Computed values

DFT-r2SCAN predicts that monoclinic Ca3ZrSi2O9 [P21/c, monoclinic] has an ion-clamped dielectric constant of 3.12.

DFT-PBEsol predicts that Ca2MgSi2O7 [P-421m] has an ion-clamped dielectric constant of 2.95.

In the lab, SnS (Pnma) shows an electronic permittivity of 14 (single crystal, along c, 300 K, oscillator fit to polarised far-infrared reflectivity). PBE+D3 predicts that α-tin monosulfide has an ion-clamped dielectric constant of 16.8.

In the lab, CuInTe2 (I-42d) shows an electronic permittivity of 9.2 (chalcopyrite). r2SCAN+rVV10 with independent particles and HSE06's gap gives tetragonal copper indium telluride (CuInTe2) [I-42d, tetragonal] (based on the r²SCAN-rVV10 crystal structure) an ion-clamped dielectric constant of 10.3.

Experiment gives BaSe (Fm-3m) an electronic permittivity of 4.9 (rock-salt). DFT-r2SCAN gives rock-salt BaSe [Fm-3m] (on the r2SCAN+D4 structure) an ion-clamped dielectric constant of 4.77.

As measured, Sr(NO3)2 (Pa-3) has an electronic permittivity of 2.46. r2SCANh gives Sr(NO3)2 [Pa-3] an ion-clamped dielectric constant of 2.42.

Experimentally, BaF2 (Fm-3m) has an electronic permittivity of 2.09. PBE+D3 predicts that frankdicksonite (barium fluoride) has an ion-clamped dielectric constant of 2.36.

As measured, ZnO (P63mc) has an electronic permittivity of 3.72. DFT-r2SCAN gives zincite (zinc oxide) an ion-clamped dielectric constant of 4.37.